Calculated properties

DFT (r2SCAN) predicts that NbWO5 (I4mm) (remark: doubtful: it includes the strain energy of another functional's geometry) has a formation energy of -2.28 eV per atom.
rev-vdW-DF2 gives SnSb2Te4 (R-3m) (-1.6% biaxial strain in the (0001) plane) a lattice constant a of 4.296 Å, a lattice constant c of 42.28 Å, a density of 6.433 g/cm³, a mean distance to the nearest neighbour of 3.067 Å, a shortest distance from Te to its first shell of neighbours of 3.013 Å and a longest distance from Te to its first shell of neighbours of 3.189 Å. In experiments on unstrained SnSb2Te4 (R-3m), a = 4.298, c = 41.57 Å (X-ray diffraction). In experiments on unstrained SnSb2Te4 (trigonal, R-3m), the density is 6.493 g/cm³ (calculated from lattice parameters).
DFT-PBEsol gives WMo2N3 (P-6m2) (ε_biax = -2% in the (11-20) plane) a calculated band gap of 0.00 eV.
PET-OMat-S (machine-learned potential) predicts that B2 FeRh (Pm-3m) (-1.5% biaxial strain in the (001) plane) (remark: without LO-TO splitting) has a highest zone-center phonon of 202 cm⁻¹.
DFT-PBEsol predicts that 2H-copper scandium oxide (P63/mmc) has a static dielectric constant of 13.5.
CHGNet 0.3.0 (machine-learned potential) gives cuprite-type silver(I) oxide a lowest optical phonon at the zone centre (negative if imaginary) of -30.42 cm⁻¹.
DFT (r2SCAN) predicts that Fe3Co2Pd (P4/mmm) has a magnetic moment of 2.18 μB per atom.
DFT-PBEsol predicts that In3NAsSb (P3m1) (ε_biax = +0.8% in the (0001) plane) has a density of states within about 0.4 eV of the Fermi level of 0.149 states/eV per atom, an energy relative to the unstrained cell of 1.032 meV/atom and a mean in-plane stress, positive in tension of 0.757 GPa.
DFT-PBE predicts that Hf2Ti3N5 (R-3m) (+1% biaxial strain in the (0001) plane) has a lattice constant a of 3.140 Å, a lattice constant c of 37.31 Å, a density of 8.922 g/cm³, a mean distance to the nearest neighbour of 2.187 Å, a shortest distance from N to its first shell of neighbours of 2.144 Å and a longest distance from N to its first shell of neighbours of 2.228 Å.
DFT-PBE gives PbGeO3 (R32) an elastic constant C13 of 84.49 GPa, an elastic constant C33 of 198.3 GPa and an elastic constant C44 of 31.42 GPa.
DFT-PBE gives Pd2GeSi (P21/m) (remark: doubtful: it includes the strain energy of another functional's geometry) a formation energy of -0.48 eV per atom.
BLYP gives NiAuSn2 (P-3m1) a formation energy of -0.14 eV per atom.
vdW-DF-cx predicts that Ag2CuSn (Pmm2) has a volume of 17.3 Å³ per atom.
HSE06@PBE predicts that lanthanum yttrium oxide (LaYO3) (P3m1) (+2.4% uniaxial deformation along [1-100]) has a calculated band gap of 5.85 eV.
RPBE gives Ta5WN3 (Cm) a density of states within about 0.2 eV of the Fermi level of 0.453 states/eV per atom.
LAK gives Pb2WO5 (C2/m) a calculated smallest direct gap of 3.587 eV. In experiments on Pb2WO5 (C2/c), the band gap is 3.4 eV (powder, UV/Vis reflectance edge).